First-principles data

PBE+D3 predicts that Ga₃P₂Sb in P3m1, trigonal has a calculated gap between filled and empty levels of 0.000 eV.
MACE-MPA-0 (machine-learned potential) gives a (101̄0) slab of Fe₂Mn in P3̄m1, trigonal (13.6 Å film) a surface energy of 2.8 J/m².
PBE0@PBE predicts that tantalum at the niobium position (TaNb) in tetragonal spinel NbZnLiO₄ (1 in 4) has a calculated widest gap near the Fermi level of 5.741 eV and a calculated gap between filled and empty levels of 5.741 eV.
DFT-PBE gives a (111) slab of fluorite-type CoSi₂ (6.1 Å film) a density of states within about 0.2 eV of the Fermi level of 0.552 states/eV per atom.
DFT (LDA) gives the (001) surface of CuAl5 in P2/m (20.0 Å film) a density of states within about 0.2 eV of the Fermi level of 0.373 states/eV per atom.
PBEsol+D3(BJ) predicts that a (100) slab of α-cristobalite GeO₂ in P4₁2₁2, tetragonal (10.0 Å film) has an electron affinity of 5.1 eV.
DFT-PBEsol predicts that a (010) slab of NiCoHfSi₂ in C2/m, monoclinic (3.7 Å film) has a work function of 4.6 eV.
PBE+D3 gives Se substituting for S in La2Sb2TeS in P4/nmm (1 in 4) (remark: doubtful: it includes the strain energy of another functional's geometry) a substitution energy of 0.3 eV.
DFT-PBE gives the (0001) surface of Zr3N2 in R-3c (10.5 Å film) a mean distance to the nearest neighbour of 2.183 Å, a distance between the film's outermost nuclei of 9.552 Å and a shortest distance between two atoms of 2.056 Å.
RPBE predicts that InAlO₃ in R3c, rhombohedral has a hole mass (harmonic mean over directions) of 2.648 m_e.
HSE06@PBE predicts that a free-standing 2D crystal of orthorhombic GeSe (3 layers) has a calculated smallest direct gap of 1.437 eV. When GeSe (Pnma) is measured, the smallest direct gap is 1.52 eV (nanostructure, 4 layers, diffuse reflectance).
r²SCAN+rVV10 predicts that AlGa₃In₃BN₈ in Cm, monoclinic has a hole mass (harmonic mean over directions) of 0.380 m_e.
HSE06@PBE gives a (110) slab of Si₂N₂O in Cmc2₁, orthorhombic (18.7 Å film) a calculated band gap of 5.3 eV.
DFT-PBEsol gives InAgRb₂Br₃Cl₃ in Fmm2, orthorhombic a volume of 30 Å³ per atom.
PBE+D3(BJ) predicts that WNbS₂Se₂ in P6̄m2, hexagonal has a lattice constant a of 3.275 Å and a lattice constant c of 12.41 Å.
DFT-PBEsol gives IrRu2Fe6Ni3 in Cmmm (remark: doubtful: the average over energy may be far from the value at the Fermi level itself, and can even change the other way) a density of states within about 0.4 eV of the Fermi level of 1.313 states/eV per atom and a spin polarisation near the Fermi level of -6.52 %.